DFT results

1. Ag2CoVO4 (P2/c): PBE+U maximum atom-resolved spin moment 2.690 μB
2. VCrO$_4$ (No. 113): r²SCAN maximum atom-resolved spin moment 2.614 μB [experiment: VCrO4 (Cmcm): ordered moment = 2.1 μB (powder, for Cr, 4.2 K, low-resolution neutron diffraction)]